{"compound": "KH₂MnPO₅", "space_group": "Pmn2₁", "method": "PBEsol", "remark": "not the ground state", "largest on-site spin moment [μB]": 4.063}
{"compound": "In₃Sn", "space_group": "P4/mmm", "system": "Bᵢ⁰ center, 32-atom cell, In-rich", "method": "PET-MAD-S 1.6 (machine-learned potential)", "E_f [eV]": 2.01}
{"compound": "In3GaSe4", "space_group": "P3m1", "system": "I substituting for Se (site 2 of 4), 6.25% I", "method": "LDA", "calculated electronic gap between occupied and empty levels [eV]": 0.000}
{"compound": "Cd₆HgS₅Se₂", "space_group": "R3m", "system": "V_Se⁰ center (next to 1 Cd and 3 Hg), 42-atom cell", "method": "PBEsol", "calculated largest energy gap near the Fermi level [eV]": 0.776, "calculated electronic gap between occupied and empty levels [eV]": 0.776}
{"compound": "U2Fe2Sn", "space_group": "P4/mbm", "system": "(100) surface, 10.8 Å film", "method": "r2SCAN", "average DOS within approximately ±0.2 eV of the Fermi level [states/eV per atom]": 1.295}
{"compound": "tin sesquioxide (Sn₂O₃)", "space_group": "R3̄", "method": "PBEsol", "remark": "doubtful: it includes the strain energy of another functional's geometry", "E_f [eV per atom]": -1.54}
{"compound": "Mg₂Pd₃Sb(101̄0) surface", "space_group": "P3̄m1", "system": "7.8 Å film", "method": "LDA", "remark": "doubtful: it includes the strain energy of another functional's geometry", "surface formation energy [J m⁻²]": 1.38}
{"compound": "Ag₂GeSbS₄(110) surface", "space_group": "Pmn2₁", "system": "10.3 Å film", "method": "HISS", "CBM depth below vacuum [eV]": 3.25}
{"compound": "La₅YAg₄", "space_group": "P4/mmm", "method": "PBEsol", "average DOS within approximately ±0.2 eV of the Fermi level [states/eV per atom]": 1.210, "isotropic shear modulus μ (Hill approximation) [GPa]": 15.53, "modulus of elasticity (Hill average) [GPa]": 42.19, "C11 [GPa]": 64.26, "C12 [GPa]": 41.15, "C13 [GPa]": 44.85}
{"compound": "Ag₅Hg₄P₈Cl₅", "space_group": "C2/m", "system": "V_P⁰ center (next to 1 Ag, 2 Hg and 1 P), 44-atom cell, from the pure elements", "method": "r2SCAN+D3(BJ)", "remark": "doubtful: it includes the strain energy of another functional's geometry", "E_f [eV]": 2.69}
{"compound": "tetradymite-type Sb₂SeTe₂", "experimental value": "band gap = 0.34 eV (296 K, optical transmission)", "method": "HISS", "calculated largest energy gap near the Fermi level [eV]": 0.546, "calculated electronic gap between occupied and empty levels [eV]": 0.546}
{"compound": "Sr₂Ir₃CuGa₄", "space_group": "P4̄m2", "system": "V_Sr⁰ center, 30-atom cell, from the pure elements", "method": "PBEsol", "E_f [eV]": 3.64}
{"compound": "VNi₂Ga(110) surface", "space_group": "P4/mmm", "system": "7.4 Å film", "method": "r2SCAN", "average DOS within approximately ±0.2 eV of the Fermi level [states/eV per atom]": 0.760}
{"compound": "Na₃NbSe₄", "space_group": "I4̄3m", "system": "V_Na⁰ center, 32-atom cell", "method": "r2SCAN", "mean outward displacement of first-shell atoms from the defect site [angstrom]": 0.047, "maximum displacement of a host atom from its unrelaxed position [angstrom]": 0.476}
{"compound": "ordered GeS₀.₄Se₀.₂Te₀.₄(010) surface", "space_group": "Cm", "system": "7.9 Å film", "method": "MS-PBEl", "valence band maximum below the vacuum level [eV]": 4.74}
{"compound": "Sr₂Zn₂P₃", "space_group": "P1̄", "system": "Sn_P center (4-fold site), 1 in 12", "method": "HSE06", "calculated largest energy gap near the Fermi level [eV]": 0.507, "calculated electronic gap between occupied and empty levels [eV]": 0.000}